Calculated properties

We ran DFT (PBEsol) on the (110) surface of zinc-blende BP (space group F-43m) (16.0 Å film) and found that its calculated minimum vertical band gap is 1.384 eV. Measurements on BP (F-43m) find a smallest direct gap of 4.25 eV (film, photo- and electroreflectance). When a 2D form of In6Se3Te2S (space group Cm) (1L) is calculated with PET-OMat-S (machine-learned potential) (remark: doubtful: it includes the strain energy of another functional's geometry), the cleaving energy is 0.0 J/m2. We ran r2SCAN+rVV10 on the (10-10) surface of δ′-NbN (space group P63/mmc) (5.2 Å film) and found that its density of states N(E) averaged over approximately E_F ± 0.2 eV is 0.688 states/eV per atom. When a neutral Sn vacancy (V_Sn) in PtSn4 (space group C2/c) (Sn-rich environment, 30 atoms per supercell) is calculated with SevenNet-0 (machine-learned potential), the ΔE_f is 0.5 eV. When a neutral In vacancy (V_In) (site 1 of 3) in In3GaP4 (space group Cm) (cell size N_atoms = 32) is calculated with DFT (PBEsol) (remark: doubtful: the moment doesn't fit the electron count, so bands are partly filled on this k-mesh), the net magnetic moment of the simulation cell (spin only) is 0.801 μB and the largest on-site spin moment is 0.111 μB. We ran PBE+D3(BJ) on a sheet of AgNO2 (space group Imm2) (3 layers) and found that its conduction band minimum below the vacuum level is 5.7 eV. When CoCu (space group C2/m) is calculated with DFT (PBE), the formation energy from the elements is 0.2 eV per atom. When Mg3SeTe2 (space group P63mc) is calculated with DFT (PBE), the cell volume per atom is 32 Å³ per atom. We ran PET-OMat-S (machine-learned potential) on InGaAl2Sb4 (space group Cm) and found that its lowest zone-center optical phonon frequency (negative if imaginary) is 37.06 cm-1. We ran DFT (r2SCAN) on a neutral P vacancy (V_P) (site 3 of 3) in Nb4AsP3 (space group Pmm2) (cell size N_atoms = 32) and found that its density of states N(E) averaged over approximately E_F ± 0.4 eV is 0.340 states/eV per atom. We ran PET-OMat-S+D3(BJ) (machine-learned potential) on a neutral Ga vacancy (V_Ga) in In2GaAlN4 (space group I-42m) (32-atom cell, chemical potentials of the pure elements) and found that its ΔE_f is 7.0 eV. When La4O2Se3S (space group Pmc21) is calculated with SevenNet-l3i5 (machine-learned potential), the bulk modulus B_0 is 55 GPa. When N substituting for O (N_O) (12-fold site) in lanthana (La2O3) (space group C2/m) (-4.5% biaxial strain in the (11-20) plane, 1/15 doping) is calculated with hybrid DFT (HSE06), the calculated energy of the lowest unoccupied state relative to the highest occupied state is 2.112 eV, the net magnetic moment of the simulation cell (spin only) is 1 μB and the largest on-site spin moment is 0.754 μB. When the (0001) face of PaPt3 (space group P63/mmc) (7.5 Å thin film) is calculated with DFT (r2SCAN), the density of states N(E) averaged over approximately E_F ± 0.2 eV is 0.928 states/eV per atom. When Ba substituting for Th in ThGe2 (space group Cmmm) (10% Ba) is calculated with DFT (r2SCAN), the lattice parameter a is 4.011 angstrom, the b-axis lattice constant is 17.20 angstrom, the unit-cell parameter c is 4.171 angstrom, the mean dopant–neighbour distance over the 10 closest atoms is 3.275 angstrom and the volume change per atom is 2.007 %. We ran DFT (PBE) on the (11-20) face of beta-sodium disulfide (11.1 Å thin film) and found that its valence band maximum below the vacuum level is 3.9 eV.